Calculated properties

zinc-blende AlP / GGA-PBEsol / Hill-averaged shear modulus G_H 45.84 GPa / E_Hill 117.0 GPa / c11 128.1 GPa / c12 66.43 GPa / c44 59.77 GPa / ω_max(Γ) of the simulation cell 434.0 cm^-1
CdZnS2 in P-4m2 / GGA-PBEsol / Hill-averaged shear modulus G_H 24.27 GPa / E_Hill 65.23 GPa / c11 108.5 GPa / c12 37.92 GPa / c13 60.36 GPa
Al3Co2Rh in P-3m1 / GGA-PBEsol / Hill-averaged shear modulus G_H 114.5 GPa / E_Hill 288.2 GPa / ω_max(Γ) of the simulation cell 376.1 cm^-1 / mixing energy relative to CoAl and RhAl in the Pm-3m structure 22.78 meV atom⁻¹ / Poisson's ratio (Voigt–Reuss–Hill average) 0.259 / longitudinal sound velocity v_l (polycrystalline) 7.092 km/s
Li2AlGaTe4 in I-4 / PET-OMAD-S (machine-learned potential) / Hill-averaged shear modulus G_H 10.76 GPa / E_Hill 28.66 GPa / ω_max(Γ) of the simulation cell 325.8 cm^-1 / mixing energy relative to LiGaTe2 and LiAlTe2 in the I-42d structure 0.703 meV atom⁻¹ / Poisson's ratio (Voigt–Reuss–Hill average) 0.332 / longitudinal sound velocity v_l (polycrystalline) 3.123 km/s
ordered AgBr0.25Cl0.75 in Pm-3m / GGA-PBEsol / Hill-averaged shear modulus G_H 8.64 GPa / E_Hill 24.65 GPa / ω_max(Γ) of the simulation cell 173.2 cm^-1 / mixing energy relative to AgCl and AgBr in the Fm-3m structure 4.569 meV atom⁻¹ / Poisson's ratio (Voigt–Reuss–Hill average) 0.426 / longitudinal sound velocity v_l (polycrystalline) 3.311 km/s
InScN2 in R3m / PET-OMAD-S (machine-learned potential) / Hill-averaged shear modulus G_H 45.13 GPa / E_Hill 121.9 GPa / c11 216.3 GPa / c12 106.0 GPa / c13 89.91 GPa / c33 223.7 GPa
sinoite (N2OSi2) / PET-OMAD-S (machine-learned potential) / Hill-averaged shear modulus G_H 97.02 GPa / E_Hill 232.2 GPa / Poisson's ratio (Voigt–Reuss–Hill average) 0.196 / longitudinal sound velocity v_l (polycrystalline) 9.620 km/s / polycrystalline shear wave velocity 5.913 km/s / elastic Debye temperature θ_D 848.8 K [measured: shear modulus 90.6 GPa (polycrystal, 100% dense, ultrasonic pulse-echo overlap and resonance), Young's modulus 230 GPa (ceramic, extrapolated to zero porosity, MgO additive, ultrasonic phase comparison), Poisson's ratio 0.2 (ceramic, hot-pressed)]
Lu2O7Si2 in C2/m / PET-OMAD-S (machine-learned potential) / Hill-averaged shear modulus G_H 59.88 GPa / E_Hill 157.4 GPa / Poisson's ratio (Voigt–Reuss–Hill average) 0.314 / longitudinal sound velocity v_l (polycrystalline) 5.994 km/s / polycrystalline shear wave velocity 3.121 km/s / elastic Debye temperature θ_D 445.4 K [measured: Young's modulus 178 GPa]
CdO in Fm-3m, at p = 4 GPa / GGA-PBEsol / Hill-averaged shear modulus G_H 52.68 GPa / E_Hill 142.9 GPa / c11 252.8 GPa / c12 122.1 GPa / c44 45.58 GPa / Poisson's ratio (Voigt–Reuss–Hill average) 0.356
wurtzite BP in P63mc / GGA-PBEsol / Hill-averaged shear modulus G_H 163.7 GPa / E_Hill 371.8 GPa / c11 412.7 GPa / c12 63.26 GPa / c13 28.32 GPa [measured: BP (F-43m): shear modulus 136 GPa, Young's modulus 324 GPa]
IK in Fm-3m / GGA-PBEsol / Hill-averaged shear modulus G_H 6.11 GPa / E_Hill 15.70 GPa / c11 29.64 GPa / c12 3.46 GPa / c44 3.46 GPa [measured: shear modulus 6 GPa, Young's modulus 15 GPa (polycrystal, 298 K), C11 27.1 GPa (cubic, single crystal, 300 K), C12 4.3 GPa (rocksalt), C44 3.75 GPa (single crystal, 295.55 K, Brillouin scattering)]
Al4AsP3 in P-43m / GFN1-xTB (tight binding) / Hill-averaged shear modulus G_H 35.29 GPa / E_Hill 90.62 GPa / ω_max(Γ) of the simulation cell 380.5 cm^-1 / mixing energy relative to AlP and AlAs in the F-43m structure -21.69 meV atom⁻¹ / Poisson's ratio (Voigt–Reuss–Hill average) 0.284 / H_V (empirical estimate) 5.328 GPa